{"formula": "Co6P", "sg": "P4/mmm, no. 123", "xc": "r2SCAN", "density [g/cm³]": 8.20, "cohesive energy [eV/atom]": 4.57, "states at Fermi level [per eV per atom]": 0.933}
{"formula": "KTiCl3", "sg": "C2/m, no. 12", "xc": "r2SCAN+U", "net magnetic moment [μB/atom]": 0.00}
{"formula": "Sr2Ru3PdAs4", "sg": "C222, no. 21", "xc": "r2SCAN", "formation energy [eV/atom]": -0.77}
{"formula": "K2NiCoCl6", "sg": "P21/m", "xc": "r2SCAN+U+rVV10", "formation energy [eV/atom]": -1.54}
{"formula": "Mn2CrTaO6", "sg": "R3, no. 146", "xc": "r2SCAN+U", "calculated least direct gap [eV]": 2.77}
{"formula": "Nb2IrB2", "sg": "Pnnm, no. 58", "xc": "PBE", "density [g/cm³]": 11.00, "energy above competing phases [meV/atom]": 44, "cohesive energy [eV/atom]": 7.47, "states at Fermi level [per eV per atom]": 0.46}
{"formula": "Cs2IrO3", "sg": "Immm", "xc": "r2SCAN", "remark": "the magnetic order is undecided", "largest atomic moment [μB]": 0.59, "magnetisation [T]": 0.15, "size of the spin polarisation at Fermi level [%]": 59, "lead of parallel spins over the best other order [meV per magnetic atom]": 0.0}
{"formula": "Mn5P2Se2", "sg": "P63mc, no. 186", "xc": "r2SCAN+rVV10", "net magnetic moment [μB/atom]": 0.00}
{"formula": "KRuSe2", "sg": "C2/c, no. 15", "xc": "r2SCAN", "calculated band gap [eV]": 0.00}
{"formula": "TiTc2", "sg": "I4/mmm", "xc": "r2SCAN", "formation energy [eV/atom]": -0.40}
{"formula": "RhTe", "sg": "P63/mmc", "xc": "r2SCAN+rVV10", "density [g/cm³]": 9.69, "cohesive energy [eV/atom]": 4.52, "states at Fermi level [per eV per atom]": 0.57}
{"formula": "mercurous tungstate", "sg": "C2/c, no. 15", "xc": "r2SCAN", "net magnetic moment [μB/atom]": 0.00}
{"formula": "YTeBr", "sg": "Pmmn, no. 59", "xc": "r2SCAN+D4", "remark": "the crystal is unstable", "energy to give off solid Br [eV per Br atom]": 2.15}
{"formula": "lithium zinc silicate", "sg": "Pmn21, no. 31", "xc": "r2SCAN", "density [g/cm³]": 3.54, "energy above competing phases [meV/atom]": -36, "cohesive energy [eV/atom]": 5.08}
{"formula": "FeO(OH)", "sg": "Fdd2", "xc": "r2SCAN", "volume [Å³/atom]": 8.2, "measured": "FeO(OH) (Cmc21): volume 9.32 Å³/atom (diffraction)"}
{"formula": "C2I5Cl9", "sg": "P1", "xc": "r2SCAN+D4", "density [g/cm³]": 3.04, "energy above competing phases [meV/atom]": 102}
{"formula": "dicobalt arsenide", "sg": "P-62m, no. 189", "xc": "r2SCAN", "remark": "the magnetic order is undecided", "net magnetic moment [μB/atom]": 0.60}
{"formula": "LiAu2I3", "sg": "C2/m, no. 12", "xc": "HSE06", "calculated band gap [eV]": 2.90}
{"formula": "RbAuO3", "sg": "Pm-3m, no. 221", "case": "without spin polarization", "xc": "r2SCAN", "bulk modulus [GPa]": 119}
{"formula": "full-Heusler HfMnRh2", "xc": "r2SCAN, harmonic", "lowest optical phonon at Γ (negative if imaginary) by r2SCAN [cm⁻¹]": 163, "highest phonon at Γ without the LO shift by r2SCAN [cm⁻¹]": 210, "lowest phonon among the waves that double the cell (negative if imaginary) by r2SCAN [cm⁻¹]": 93, "most imaginary phonon (negative, or 0 if there is none) by r2SCAN [cm⁻¹]": 0, "top of the phonon spectrum by r2SCAN [cm⁻¹]": 234, "mean phonon frequency by r2SCAN [cm⁻¹]": 159}
{"formula": "TlBi2O4Br", "sg": "P4/mmm, no. 123", "xc": "vdW-DF-cx", "volume [Å³/atom]": 17.3}
{"formula": "Hg7O6Cl2", "sg": "P-1, no. 2", "xc": "r2SCAN+rVV10", "calculated least direct gap [eV]": 1.76}
{"formula": "KLiFeS2", "sg": "Cm, no. 8", "xc": "r2SCAN", "volume [Å³/atom]": 20.3}
{"formula": "LiCa2Al", "sg": "Fm-3m, no. 225", "xc": "r2SCAN", "volume [Å³/atom]": 27.6}